| Formula | Space group | System | Method | Remark | Electron affinity [eV] | experiment |
|---|---|---|---|---|---|---|
| polar orthorhombic hafnium(IV) oxide | Pca21, #29 | (100) facet, film thickness 10.4 Å | HSE06@PBE | - | 2.43 | HfO2 (phase not stated): electron affinity = 2.7 eV |
| MgCd2Te3 | Imm2, #44 | (010) facet, film thickness 6.9 Å | PBE+D3 | - | 3.67 | - |
| ordered WSe1.5Te0.5 | Pmc21, #26 | 2D form, thickness of 2 layers | HSE06@PBE | doubtful | 3.82 | - |
| ordered Ga0.5Al0.5P | Pmn21, #31 | (100) facet, film thickness 3.8 Å | DFT (LDA) | - | 4.07 | - |
| α-beryllium monoxide | - | (10-10) facet, film thickness 9.3 Å | DFT-PBEsol | - | 1.39 | BeO (P63mc): electron affinity = 1.5 eV |
| hexagonal-diamond germanium | P63/mmc, #194 | (11-20) facet, film thickness: 10.0 Å, termination: H | DFT-PBE | - | 3.09 | - |
| VMoO5 | P4/n | sheet, 1 layer | r2SCAN+D3(BJ) | - | 5.51 | - |
| zinc-blende ZnS | F-43m, #216 | (110) facet, film thickness 7.7 Å | HSE06@PBE | - | 3.26 | electron affinity = 3.8 eV ((110) face, photoemission ionisation energy minus band gap) |
| Cd2ZnSTe2 | P3m1 | (11-20) surface, 4.3 Å film | HSE06@PBE | - | 3.11 | - |
| Ge3SSeTe | P3m1 | (11-20) surface, 4.0 Å film | DFT-HSE06 | - | 3.66 | - |
| gallium monosulfide (GaS) | R-3m, #166 | 2D form, 1-layer-thick film | r2SCAN+rVV10 | - | 3.45 | - |
| wurtzite cadmium(II) telluride | P63mc, #186 | (11-20) facet, film thickness 7.0 Å | DFT-PBEsol | - | 3.81 | CdTe (zinc blende, F-43m): electron affinity = 4.3 eV |